[r²SCAN] ScZrV2P2 in I4mm: enthalpy of formation = -1.22 eV/atom
[HSE06] YTiGe in P4/nmm: average volume per atom = 20.9 Å3/atom; vs experiment: volume 20.85 Å³/atom (diffraction)
[HSE06] YNiSb in P63/mmc, no. 194: lowest optical phonon frequency at Γ (imaginary shown as negative) = -62.35 1/cm
[r²SCAN] CaZr2TeO8 in Cmmm, no. 65 (remark: without LO-TO splitting): highest-frequency Γ mode without LO–TO splitting = 793 1/cm
[r²SCAN] Hf4AgN2S in P-6m2, no. 187: average volume per atom = 15.2 Å3/atom
[r²SCAN] Tl2MnSnSe4 in I-42m, no. 121, same cell size and shape as Tl2MnSnTe4: average nearest-neighbor distance = 2.833 angstrom, average Se-site bond length (2 nearest neighbors) = 2.615 angstrom
[N12] YbNi2Si2 in I4/mmm: lowest optical phonon frequency at Γ (imaginary shown as negative) = 145.1 1/cm
[DD-r2SCANH] Y2InAlS6 in R3, no. 146: theoretical lowest direct band-gap energy E_dir = 3.262 eV
[PBEsol+DMFT] Ag2MnPbTe4 in I-42m, no. 121: largest lasting magnetic moment of any d shell in the paramagnetic regime = 4.209 μ_B, largest instantaneous d-shell moment m_inst = 4.277 μ_B
[SevenNet-0 (machine-learned potential)] Lu2IrNi3 in R-3m, no. 166: enthalpy of formation = -0.61 eV/atom
[WC] ZrHf2B6 in P6/mmm, no. 191: density of states N(E) averaged over approximately EF ± 0.2 eV = 0.096 states/eV per atom
[AM05] CaIr2As2 in I4/mmm: density of states N(E) averaged over approximately EF ± 0.2 eV = 0.405 states/eV per atom